{"formula": "Pb₂MgZnS₄", "sg": "Pmmm, orthorhombic", "xc": "DFT-HSE06", "remark": "doubtful: it includes the strain energy of another functional's geometry", "energy of formation [eV per atom]": -0.61}
{"formula": "CuCd₂ScTe₄", "sg": "I4̄2m, tetragonal", "xc": "DFT (LDA)", "volume [Å³ per atom]": 30.8}
{"formula": "P4SO6", "sg": "P21/c", "case": "at 2 GPa", "xc": "HSE06+D3(BJ)", "theoretical band gap [eV]": 4.04}
{"formula": "NbGe", "sg": "Immm, orthorhombic", "case": "ε_[100] = -1.5%, uniaxial", "xc": "DFT-r2SCAN", "density of states within about 0.2 eV of the Fermi level [states/eV per atom]": 0.271, "mean Fermi velocity [10⁵ m/s]": 3.442, "energy relative to the unstrained cell [meV/atom]": 2.056, "uniaxial stress, positive in tension [GPa]": -2.259}
{"formula": "Ta7Ni6", "sg": "R-3m", "xc": "DFT-PBEsol", "elastic constant C33 [GPa]": 410.3, "elastic constant C44 [GPa]": 85.20, "Poisson's ratio (Hill average)": 0.303, "longitudinal speed of sound in a polycrystal [km/s]": 5.063, "transverse speed of sound in a polycrystal [km/s]": 2.693, "elastic Debye temperature [K]": 371.2}
{"formula": "Hf₄ZrN₄", "sg": "I4/m, tetragonal", "xc": "PET-MAD-S 1.6 (machine-learned potential)", "remark": "without LO-TO splitting", "top optical phonon [cm⁻¹]": 532}
{"formula": "Na2AgCuTe2", "sg": "P-6m2", "xc": "DFT-PBEsol", "volume [Å³ per atom]": 24.7}
{"formula": "Rb₂TeBr₂Cl₂I₂", "sg": "C2/m, monoclinic", "case": "ε_[010] = -3%, uniaxial", "xc": "PET-OMAD-S+D3(BJ) (machine-learned potential)", "volume [Å³ per atom]": 32.6}
{"formula": "Sc₄SnC₂Se", "sg": "P6̄m2, hexagonal", "xc": "DFT-r2SCAN", "density of states within about 0.2 eV of the Fermi level [states/eV per atom]": 0.203}
{"formula": "SrRuO3", "sg": "Pnma", "case": "+0.75% shear strain between [100] and [010]", "xc": "DFT-PBEsol", "density of states within about 0.4 eV of the Fermi level [states/eV per atom]": 0.834, "energy relative to the unstrained cell [meV/atom]": 0.137, "shear stress [GPa]": 0.505}
{"formula": "AuSn", "sg": "P2₁/m, monoclinic", "xc": "DFT-PBEsol", "energy of formation [eV per atom]": -0.19, "experimental value": "AuSn (P63/mmc): formation enthalpy -30.5 kJ/mol (at 273 K, by metal solution calorimetry)"}
{"formula": "C₆H₈N₂O₂", "sg": "P2₁/c, monoclinic", "case": "at 2 GPa", "xc": "HSE06+D3(BJ)", "theoretical band gap [eV]": 3.09}